First-principles data

Within PBEsol, a neutral S-on-W antisite in VWS4 (space group P-6m2, hexagonal) (pure-element reservoirs, 24-atom supercell) (remark: doubtful: it includes the strain energy of another functional's geometry) is found to have an E<sub>f</sub> of 5.80 eV.
The (11-20) surface of NaBiF4 (space group R-3m, rhombohedral) (4.0-Å-thick slab) was studied in HSE06@PBE, where its calculated lowest direct bandgap equals 6.086 eV.
Within r²SCAN, the In<sub>2</sub>GaP<sub>3</sub> (0 1 0) surface (space group Imm2) (thickness t = 18.2 Å) is found to have a calculated energy band gap of 1.41 eV.
Within WC, the rock-salt BaS (1 1 0) surface (thickness t = 8.9 Å) is found to have a calculated lowest direct bandgap of 2.113 eV. In experiments on bulk BaS (NaCl structure, Fm-3m), the smallest direct gap is 3.94 eV (2 K, at X).
The point defect v<sub>Ta</sub><sup>0</sup> in TaCoW<sub>2</sub> (space group F-43m) (32-atom supercell) was studied in r²SCAN (remark: not the ground state), where its electronic DOS in a window of about ±0.4 eV centered on the Fermi energy equals 0.606 states/eV per atom, its spin polarization P close to the Fermi level equals 24.96 %, its net spin magnetization integrated over the cell equals 11.26 μB and its maximum site-projected spin moment equals 1.602 μB.
Within PBEsol, the hcp Co (0001) surface (thickness t = 7.9 Å) is found to have a vacuum work function of 5.08 eV. Measurements on the (0001) surface of Co (P63/mmc) find a work function of 5.1 eV (hcp, (0001) face, 300 K, photoemission).
TiTaNbAl<sub>9</sub> (space group Fmm2) was studied in LDA, where its electronic DOS in a window of about ±0.4 eV centered on the Fermi energy equals 0.271 states/eV per atom.
the Pb<sub>3</sub>S<sub>2</sub>Se (1 1 0) surface (space group I4/mmm) (thickness t = 12.2 Å) was studied in PBEsol, where its ionization energy equals 4.48 eV.
Within PBE, ReMoSbS2 (space group Pm) is found to have a crystal density of 8.172 g/cm³, an average distance from each atom to its closest neighbor of 2.440 Å, a cell length a of 6.524 Å, a lattice parameter b of 3.140 Å, a c lattice constant of 9.604 Å and an angle between the a and c axes of the conventional cell of 104.7 degrees.
GeSc<sub>2</sub>Se<sub>2</sub>Te<sub>2</sub> (space group Imm2) was studied in optB88-vdW, where its formation energy per atom equals -1.06 eV/atom.
the ThCr2Si2-type BaPd<sub>2</sub>As<sub>2</sub> (1 0 0) surface (thickness t = 4.5 Å) was studied in PBEsol, where its electronic DOS in a window of about ±0.2 eV centered on the Fermi energy equals 0.520 states/eV per atom.
Within LDA, Ti<sub>2</sub>GaAl (space group Pmmm) is found to have a calculated energy band gap of 0.00 eV.
Within PBEsol, the AcH<sub>2</sub> (1 1 1) surface (space group Fm-3m) (thickness t = 13.5 Å) is found to have a vacuum work function of 2.46 eV.
Within PBE, the point defect v<sub>Te</sub><sup>0</sup> (site 1 of 3) in a sheet of Bi<sub>2</sub>Sb<sub>2</sub>S<sub>3</sub>Te<sub>3</sub> (20-atom supercell) is found to have a calculated largest energy gap near the Fermi level of 0.311 eV and a calculated HOMO-LUMO gap of 0.311 eV.
the MgHgZnTe<sub>3</sub> (11-20) surface (space group P3m1) (thickness t = 9.0 Å) was studied in PBE, where its conduction band minimum below the vacuum level equals 3.48 eV.
Within RPBE, the point defect Si<sub>Ni</sub><sup>0</sup> in PtNiSi<sub>2</sub> (space group Pmc2<sub>1</sub>) (32-atom supercell) is found to have an electronic DOS in a window of about ±0.4 eV centered on the Fermi energy of 0.300 states/eV per atom.
Within SevenNet-0 (machine-learned potential), In<sub>2</sub>GaAl<sub>3</sub>P<sub>5</sub>N (space group P31m) is found to have a VRH shear modulus G of 30.31 GPa, a Young's modulus (Voigt–Reuss–Hill average) of 80.73 GPa, an elastic stiffness constant C<sub>11</sub> of 121.9 GPa, an elastic stiffness constant C<sub>12</sub> of 64.19 GPa, an elastic stiffness constant C<sub>13</sub> of 54.07 GPa and an elastic stiffness constant C<sub>33</sub> of 131.9 GPa.
Within PBE+D3(BJ), W<sub>2</sub>Mo<sub>2</sub>STe<sub>7</sub> (space group Pm) is found to have a formation energy per atom of -0.26 eV/atom.
Within PBEsol, Mg<sub>4</sub>Sn<sub>2</sub>SiGeN<sub>8</sub> (space group P1) is found to have an average distance between Ge and its 4 nearest neighbours of 1.892 Å.
Within LDA, the Ag<sub>2</sub>CuSn (0 1 0) surface (space group P2<sub>1</sub>/m) (thickness t = 6.8 Å) (remark: doubtful: the k-mesh, or the interpolation on it, may be too coarse) is found to have an electronic DOS in a window of about ±0.2 eV centered on the Fermi energy of 0.366 states/eV per atom.
Ti<sub>5</sub>CN<sub>4</sub> (space group Immm) was studied in SevenNet-0 (machine-learned potential), where its min. optical phonon freq. at Γ (imag. as negative) equals 144.0 cm^-1.
The (100) surface of CoZrP2 (space group P4/nmm) (7.2 Å film) was studied in PBE, where its surface energy equals 1.61 J/m^2.
The (001) surface of Ni3Al4 (space group C2/m) (13.6 Å film) was studied in vdW-DF-cx (remark: doubtful: it includes the strain energy of another functional's geometry), where its surface energy equals 1.83 J/m^2.
Within PBE+D3, an ultrathin sheet of Pb<sub>3</sub>GeI<sub>8</sub> is found to have an ionization energy of 6.11 eV.